HfB2 in P6/mmm, at 16 GPa
functional: DFT-r2SCAN
lattice constant a: 3.081 Å
lattice constant c: 3.405 Å
density: 11.87 g/cm³
mean distance to the nearest neighbour: 2.007 Å
mean distance from the Hf site to its 12 nearest neighbours: 2.462 Å
measured: HfB2 (AlB2 type, P6/mmm) at ambient pressure: density 11.2 g/cm³ (X-ray density); HfB2 (ZrB2 type, hexagonal, P6/mmm) at ambient pressure: a = 3.141, c = 3.47 Å (X-ray diffraction)

Ta6NbMn6C8 in P6/m
functional: DFT-PBE
lattice constant a: 9.579 Å
lattice constant c: 2.989 Å

MnP-type NiGe
functional: DFT-PBEsol
lattice constant a: 5.327 Å
lattice constant b: 3.428 Å
lattice constant c: 5.747 Å
density: 8.312 g/cm³
mean distance to the nearest neighbour: 2.324 Å
shortest distance from Ni to another atom: 2.324 Å
measured: a = 5.381, b = 3.428, c = 5.811 Å (on the paper's own axes)

Pd2NiCd in Pmm2, (001)-layered antiferromagnetic order
functional: DFT (LDA)
lattice constant a: 2.765 Å
lattice constant b: 4.368 Å
lattice constant c: 4.658 Å
density: 11.33 g/cm³
mean distance to the nearest neighbour: 2.654 Å

Ga2Al3BN6 in P3m1
functional: DFT-PBE
lattice constant a: 3.080 Å
lattice constant c: 15.01 Å
density: 4.244 g/cm³
mean distance to the nearest neighbour: 1.833 Å

Pb3ZrHf2O9 in P4/mmm, at 10 GPa
functional: DFT (LDA)
lattice constant a: 4.025 Å
lattice constant c: 12.08 Å
density: 10.30 g/cm³
mean distance to the nearest neighbour: 2.176 Å
shortest distance from Zr to its first shell of neighbours: 2.013 Å
longest distance from Zr to its first shell of neighbours: 2.030 Å

HgSiNAs in P3m1
functional: DFT-PBE
lattice constant a: 3.760 Å
lattice constant c: 6.323 Å
density: 6.812 g/cm³
mean distance to the nearest neighbour: 2.039 Å

InAl2BN4 in Cm, under 6 GPa pressure
functional: DFT-r2SCAN
lattice constant a: 10.96 Å
lattice constant b: 2.874 Å
lattice constant c: 4.764 Å
density: 5.217 g/cm³
mean distance to the nearest neighbour: 1.761 Å
mean distance from the In site to its 3 nearest neighbours: 2.187 Å

BePbSTe in R3m, -2.4% axial strain in the [11-20] direction
functional: rev-vdW-DF2
lattice constant a: 3.442 Å
lattice constant c: 27.55 Å
density: 6.773 g/cm³
mean distance to the nearest neighbour: 2.366 Å
shortest distance from Pb to its first shell of neighbours: 2.816 Å
longest distance from Pb to its first shell of neighbours: 2.816 Å

YIn2N3 in Immm
functional: DFT-PBE
lattice constant a: 3.376 Å
lattice constant b: 4.848 Å
lattice constant c: 9.935 Å
density: 7.364 g/cm³
mean distance to the nearest neighbour: 2.346 Å
shortest distance from N to its first shell of neighbours: 2.327 Å

Ta6Cr3Co3C2 in Imm2
functional: DFT-PBE
lattice constant a: 8.038 Å
lattice constant b: 8.072 Å
lattice constant c: 11.42 Å

IrIn6Si2O8 in Fm-3m
functional: DFT-PBE
lattice constant a: 10.14 Å
density: 6.778 g/cm³
mean distance to the nearest neighbour: 1.990 Å
shortest distance from In to its first shell of neighbours: 2.415 Å
longest distance from In to its first shell of neighbours: 2.544 Å

YZrS2 in R-3m, under 12 GPa pressure
functional: DFT-PBE
lattice constant a: 3.693 Å
lattice constant c: 18.02 Å
density: 5.718 g/cm³
mean distance to the nearest neighbour: 2.590 Å
shortest distance from Y to its first shell of neighbours: 2.644 Å
longest distance from Y to its first shell of neighbours: 2.644 Å

InVS2Se2 in Cm, +0.75% axial strain in the [001] direction
functional: PBE+D3(BJ)
lattice constant a: 11.22 Å
lattice constant b: 3.621 Å
lattice constant c: 6.669 Å
density: 4.905 g/cm³
mean distance to the nearest neighbour: 2.434 Å
shortest distance from S to its first shell of neighbours: 2.330 Å

PtSiCSn in P3m1, (0001)-plane biaxial strain: +1.5%
functional: rev-vdW-DF2
lattice constant a: 3.314 Å
lattice constant c: 13.97 Å
density: 8.848 g/cm³
mean distance to the nearest neighbour: 2.145 Å
shortest distance from Sn to its first shell of neighbours: 2.157 Å
longest distance from Sn to its first shell of neighbours: 2.220 Å

In3Ga2AlP6 in P3m1, -2.4% biaxial strain in the (0001) plane
functional: DFT-PBEsol
lattice constant a: 3.908 Å
lattice constant c: 19.93 Å
density: 4.389 g/cm³
mean distance to the nearest neighbour: 2.394 Å
shortest distance from Ga to its first shell of neighbours: 2.339 Å
longest distance from Ga to its first shell of neighbours: 2.382 Å